crystal; symmetry; system; method; remark; result; experimental value
hexagonal close-packed Zn; -; -; AM05; -; "vL 4.37 km s⁻¹; shear wave velocity 2.49 km s⁻¹; Debye temperature TD 329 K"; longitudinal speed of sound = 4.21 km/s (polycrystal, 295 K), transverse speed of sound = 2.44 km/s (rolled), Debye temperature = 235 K (calorimetric, heat capacity Debye fit)
CsCl-type TlI; Pm-3m; -; vdW-DF2; -; formation energy -0.7 eV per atom; TlI (Cmcm): formation enthalpy = -123.8 kJ/mol (298 K)
B2 YAg; -; -; HSE06+D3; -; formation energy -0.3 eV per atom; formation enthalpy = -53.6 kJ/mol, or -0.278 eV/atom
orthorhombic NiSi; Pnma; -; MS2; -; bulk modulus K 181 GPa; bulk modulus = 165 GPa (powder, 300 K, synchrotron X-ray diffraction in a diamond anvil cell)
Pb3Bi2S6; Cmcm; -; r2SCAN+rVV10; -; "cell length a 4.088 Å; unit-cell parameter b 13.392 Å; cell length c 20.708 Å"; a = 4.09, b = 13.58, c = 20.51 Å (diffraction, on the paper's own axes)
Pb2O3; P21/c; on the r2SCAN structure; B3LYP; -; calculated Eg^dir 2.56 eV; -
bixbyite-type Tm2S3; -; on the r2SCAN structure; r2SCAN0; 4f levels left out; calculated Eg^dir 4.12 eV; -
beta-SrCN2; R-3m; -; RPBE; -; cell volume per atom 18 Å³ per atom; volume = 17.12 Å³/atom (293 K, diffraction)
double perovskite Ba2ZnWO6; -; -; HSE06+D3; -; formation energy -2.6 eV per atom; -
A7 Sb; -; -; AM05, Reuss's bound, as under hydrostatic pressure; -; bulk modulus K 38 GPa; bulk modulus = 41.1 GPa (298 K)
RbFeMo2O8; P-3m1; -; r2SCAN0; in its own antiferromagnetic order; magnetic moment 0.0 μB per atom; -
sphalerite ZnTe; -; -; PBEsol; -; formation energy -0.4 eV per atom; formation enthalpy = -28.1 kcal/mol (298 K)
Ru2VGe; Fm-3m; -; PBE+D3; -; spin magnetic moment of V 0.87 μ_B; -
A-La2O3; -; -; r2SCAN+rVV10; -; "modulus of elasticity in shear (isotropic) 45.6 GPa; isotropic Young's modulus 122 GPa; isotropic Poisson ratio ν 0.338; c11 219 GPa; c12 131 GPa; c13 88.8 GPa"; -
MnPt; P4/mmm; -; SCAN; in its own antiferromagnetic order; magnetic moment 0.0 μB per atom; -
USi3; Pm-3m; -; revPBE+D3; -; formation energy -0.5 eV per atom; formation enthalpy = -0.3339 eV/atom (tellurium reaction calorimetry)
CaB6; Pm-3m; -; vdW-DF2; -; formation energy -0.5 eV per atom; formation enthalpy = -0.177 eV/atom (298 K)
TmNi2B2C; I4/mmm; -; r2SCAN+rVV10; -; "cell length a 3.455 Å; cell length c 10.474 Å"; a = 3.49, c = 10.628 Å (5 K, 11B-enriched, neutron powder diffraction)
L21 Ni2MnIn; -; -; LAK; -; formation energy -0.2 eV per atom; formation enthalpy = -97.99 kJ/mol (298 K, direct reaction calorimetry)
trirutile CoSb2O6; -; -; HSE06; -; "cell length a 4.667 Å; cell length c 9.282 Å"; a = 4.65, c = 9.276 Å (trirutile)
SrGe2; P-3m1; -; rev-vdW-DF2; -; "cell length a 4.144 Å; cell length c 5.115 Å"; a = 4.104, c = 5.165 Å (diffraction)
BaMn2As2; I4/mmm; -; r2SCAN+D3; -; "cell length a 4.135 Å; cell length c 13.382 Å"; a = 4.169, c = 13.473 Å (tetragonal ThCr2Si2-type, single crystal, 293 K, single-crystal x-ray diffraction)
Ba2YCu4O8; Cmmm; -; HSE06; -; "modulus of elasticity in shear (isotropic) 33.8 GPa; isotropic Young's modulus 92.0 GPa; isotropic Poisson ratio ν 0.363; c11 276 GPa; c12 67.8 GPa; c13 104 GPa"; -
monoclinic K3YF6; -; -; r2SCAN+D4; the highest polar mode's; transverse optical phonon frequency at the Γ point 416 1/cm; -